Computed values

When MoSSe in P-6m2 is calculated with hybrid DFT (HSE06), the theoretical band gap is 1.10 eV. In the lab, MoSSe (P3m1) shows an optical gap of 1.78 eV (film, 1 layer, 0 K, photoluminescence of the neutral exciton).

We ran EAM (force field) on rhombohedral Al2Cu5Ni in R-3m and found that its bulk modulus is 116 GPa.

When tetragonal TiPbO2Se in P4/mmm is calculated with DFT (PBE), the volume is 16.9 Å³/atom.

When hcp Ag in P63/mmc (+1% uniaxial strain along [0001], other dimensions held) is calculated with SCC-DFTB (tight binding), the lowest optical phonon at the zone centre (negative if imaginary) is 39.36 cm⁻¹.

We ran DFT (LDA) on cubic HfO2 in Fm-3m and found that its volume is 10.4 Å³/atom. Measurements on it find a volume of 11.15 Å³/atom (diffraction).

When hexagonal Cd2Hf in P6_3/mmc ((0001) biaxial strain, ε∥ = +2%, ε⊥ = 0) is calculated with DFT (PBEsol), the mean distance to the nearest neighbour is 2.919 Å, the shortest distance from Cd to its first shell of neighbours is 2.741 Å and the longest distance from Cd to its first shell of neighbours is 3.289 Å.

We ran RPBE on a free-standing 2D crystal of MoTaSe4 (cell parameters taken from TaMoS4) and found that its work function is 5.36 eV.

We ran r2SCAN+rVV10 on Ni2GeSi in P21 and found that its energy of formation is -0.22 eV/atom.

We ran DFT (r2SCAN) on trigonal ZnHgSSe in P3m1 (remark: without LO-TO splitting) and found that its top optical phonon is 317 cm-1.

We ran DFT (LDA) on tetragonal TaFeBa2O6 in P4/mmm (+1.5% shear deformation between [001] and [110]) and found that its mean distance to the nearest neighbour is 2.119 Å, its shortest distance from Ba to its first shell of neighbours is 2.687 Å and its longest distance from Ba to its first shell of neighbours is 2.975 Å.

When TaNbC2 in R-3m is calculated with PET-MAD-S 1.6 (machine-learned potential), the volume is 11.2 Å³/atom.

When Hf2TiCN2 in I4mm is calculated with DFT (PBE), the density of states within about 0.2 eV of the Fermi level is 0.315 states/eV per atom.

When cubic Si4Sn3Ge in P-43m is calculated with DFT (r2SCAN), the lattice constant a is 5.899 Å, the density is 4.378 g/cm³ and the mean distance to the nearest neighbour is 2.505 Å.

We ran DFT (PBEsol) on Mn3FeNi12 in P4/mmm (+3% biaxial strain in the (001) plane) and found that its theoretical band gap is 0.00 eV.

When orthorhombic Ga4P2AsSb in Amm2 (-1.5% [100] uniaxial strain) is calculated with DFT (PBE), the volume is 23.5 Å³/atom.

When monoclinic Sn4Cu3Ag7Pd2 in Pm (-2.4% [001] uniaxial strain) is calculated with DFT (PBEsol), the longest distance from Pd to its first shell of neighbours is 3.044 Å and the mean transverse strain is 1.001 %.

When Ti4H5 in P-42m (+3% biaxial strain in the (001) plane) is calculated with DFT (PBE), the strain normal to the (001) plane is -3.640 %.

When CdHgSSe in P3m1 (-1.6% uniaxial strain along [0001]) is calculated with PBEsol+D3 (remark: without LO-TO splitting), the top optical phonon is 283 cm-1.

When trigonal Lu2O3 in P-3m1 is calculated with DFT (PBEsol), the volume is 12.2 Å³/atom. Experiment gives Lu2O3 (I213) a volume of 13.94 Å³/atom (diffraction).

When covellite CuS in P6_3/mmc (+1.2% [0001] uniaxial strain) is calculated with revPBE, the density of states within about 0.4 eV of the Fermi level is 0.351 states/eV per atom, the energy relative to the unstrained cell is 1.113 meV/atom and the uniaxial stress, positive in tension is 1.608 GPa.

When SnGeS4 in P-421m is calculated with MACE-MPA-0+D3(BJ) (machine-learned potential), the volume is 21.3 Å³/atom.

When Ge2Ga2O5 in P-3m1 is calculated with GW (G0W0 from PBE), the theoretical smallest direct gap is 1.431 eV.

When orthorhombic CrWGe2Si2 in Amm2 (biaxially strained by +3% in the (001) plane) is calculated with DFT (PBE) (remark: doubtful), the density of states within about 0.2 eV of the Fermi level is 0.182 states/eV per atom.

We ran DFT (LDA) on rhombohedral SnPbS3 in R3m and found that its lowest optical phonon at the zone centre (negative if imaginary) is 42.74 cm⁻¹.

We ran DFT (PBEsol) on Ni3Ag3Sn2 in Pm (+2% biaxial strain in the (001) plane) and found that its lattice constant a is 5.488 Å, its lattice constant b is 4.340 Å, its lattice constant c is 5.346 Å, its density is 9.800 g/cm³, its mean distance to the nearest neighbour is 2.609 Å and its shortest distance from Ag to its first shell of neighbours is 2.588 Å.

When Gd2GaAlO6 in C2/m is calculated with MACE-MPA-0 (machine-learned potential), the energy of formation is -2.95 eV/atom.

We ran PBE+D3(BJ) on alpha-LiAlO2 in R-3m (remark: without LO-TO splitting) and found that its top optical phonon is 735 cm-1.

When a free-standing 2D crystal of InBr3 is calculated with PW91, the theoretical smallest direct gap is 3.082 eV.

When CuAu-ordered Ga2PAs (biaxially strained by -1% in the (100) plane) is calculated with DFT (PBE), the lowest optical phonon at the zone centre (negative if imaginary) is 88.09 cm⁻¹.

When Au5Sn in R32 is calculated with LAK, the density of states within about 0.2 eV of the Fermi level is 0.256 states/eV per atom.

When cubic Ti4Cu3CaO12 in Im-3 (biaxially strained by -0.75% in the (111) plane) is calculated with PET-OMat-S (machine-learned potential), the energy relative to the unstrained cell is 1.268 meV/atom and the mean in-plane stress, positive in tension is -2.654 GPa.

We ran DFT (PBEsol) on cubic MgNaF3 in Pm-3m (remark: doubtful: two programs disagree under PBEsol) and found that its lowest optical phonon at the zone centre (negative if imaginary) is -49.71 cm⁻¹.